First-principles data

PET-MAD-S 1.6 (machine-learned potential) gives TaNbP2 in Imm2 an E_form of -1.07 eV atom⁻¹.
PBE gives CoCuIn3 in P3m1 (remark: without LO-TO splitting) a maximum zone-center phonon frequency (no LO-TO splitting) of 194 cm-1.
MACE-MPA-0 (machine-learned potential) gives WSi2 (tungsten disilicide) in Fm-3m an E_form of 0.51 eV atom⁻¹. Measurements on WSi2 (I4/mmm) find a formation enthalpy of -91.8 kJ/mol, or -0.317 eV/atom.
vdW-DF-cx gives CuMo3 in R-3m (remark: doubtful) a mean Fermi speed of 4.193 10⁵ m/s.
PBE predicts that a 2D form of InSbS3 (remark: doubtful) has a VBM depth below vacuum of 5.84 eV.
PBE gives α-cristobalite-like carbon dioxide an elastic constant C33 of 211.7 GPa, an elastic constant C44 of 186.3 GPa, a νH of 0.109, a longitudinal wave velocity of the polycrystalline aggregate of 9.873 km s⁻¹, a transverse sound velocity vt of the polycrystalline aggregate of 6.541 km s⁻¹ and a θD from elastic constants of 1073 K. In experiments on CO2 (Pa-3), the Poisson's ratio is 0.26 (80 K), the longitudinal speed of sound is 2.9 km/s (80 K, sound velocity measurement by Yamashita and Kato) and the transverse speed of sound is 1.65 km/s (80 K, sound velocity measurement by Yamashita and Kato). In experiments on CO2 (solid, Pa-3), the Debye temperature is 140 K (calorimetric, from low-temperature heat capacity).
PBEsol predicts that Mg3ZnO4 in Pm-3m (+1.2% axial strain in the [111] direction) (remark: without LO-TO splitting) has a maximum zone-center phonon frequency (no LO-TO splitting) of 512 cm-1.
MACE-MPA-0 (machine-learned potential) gives Tl3SbO3 in R3m an E_form of -0.94 eV atom⁻¹.
PBE predicts that a 2D form of NiO (nickel oxide) has a work function of 4.91 eV.
PBEsol gives GaAlAsSb in R3m a cell volume per atom of 25.8 Å³ per atom.
PBE gives Al2Ga2SiO8 in C2/m a calculated energy band gap of 3.47 eV.
r2SCAN+SOC gives CdHgSTe in P3m1 (+0.5% axial strain in the [0001] direction) a strain energy per atom of 0.138 meV/atom and a uniaxial stress σ (positive in tension) of 0.304 GPa.
LDA gives RbVMnO6 in Imma a length of lattice vector a of 6.719 Å, a cell length b of 6.891 Å, a unit-cell parameter c of 9.619 Å, a ρ_calc of 4.286 g cm⁻³, a mean nearest-neighbor separation of 1.923 Å and a minimum distance from Mn to its nearest neighbors of 1.774 Å.
r2SCAN predicts that Th3Al2 in P4/mbm (remark: without LO-TO splitting) has a maximum zone-center phonon frequency (no LO-TO splitting) of 313 cm-1.
PBE predicts that CeTi2Ga2Sb in P4mm (at 2 gigapascals) has a magnetic moment per atom of 0.14 μB per atom.
PBE predicts that W2TiRuO8 in P2/m (biaxially strained by +1% in the (001) plane) has a length of lattice vector a of 4.876 Å, a cell length b of 2.894 Å, a unit-cell parameter c of 9.518 Å, a ρ_calc of 7.970 g cm⁻³, a mean nearest-neighbor separation of 1.961 Å and a minimum distance from Ru to its nearest neighbors of 2.034 Å.
GW (G0W0@PBE) gives InAlP2 in P-4m2 (biaxially strained by +1% in the (001) plane) a calculated direct band gap of 2.236 eV. When In0.5Al0.5P (zincblende random alloy, F-43m) is measured, the smallest direct gap is 2.6 eV (film, low-temperature optical absorption).
PBE0 predicts that MgZnSe2 in Imma (remark: doubtful: it includes the strain energy of another functional's geometry) has a configurational energy (R-3m ordering taken as zero) of 2.162 meV/atom.
PBE predicts that ZrHf2NbN4 in Cmmm has a N(E) within ~0.2 eV of EF of 0.363 states/eV per atom.
LDA gives SnGeS3Se in P3m1 (remark: doubtful: it includes the strain energy of another functional's geometry) an E_form of -0.43 eV atom⁻¹.
TPSS gives PbCd3Se4 in Cm a calculated direct band gap of 1.675 eV.
HSE06@PBE gives Zn2SSe in P-4m2 a calculated direct band gap of 2.753 eV.
SevenNet-0 (machine-learned potential) predicts that Ru2NiAgAl4 in R-3m has an E_form of -0.53 eV atom⁻¹.
PBEsol predicts that β-Li2TiO3 in C2/c (+1% biaxial strain in the (100) plane) has a calculated direct band gap of 3.241 eV.